Benchmark for Na2Fe2OSe2 (I4/mmm)

Lattice constant a. Calculations give 4.004 Å with DFT-PBEsol and 4.081 Å with DFT-r2SCAN. In the lab it is 4.107 Å (300 K, powder X-ray diffraction).

Debye temperature. Calculations give 208.6 K with CHGNet 0.3.0 (machine-learned potential), 312.7 K with DFT-PBEsol, 329.8 K with DFT-r2SCAN and 317.6 K with PET-OMat-S (machine-learned potential). Measurements give 277 K (polycrystal, calorimetric, T^3 term of low-temperature heat capacity).

Lattice constant c. Calculations give 14.69 Å with DFT-PBEsol and 14.65 Å with DFT-r2SCAN. Measurements give 14.641 Å (300 K, powder X-ray diffraction).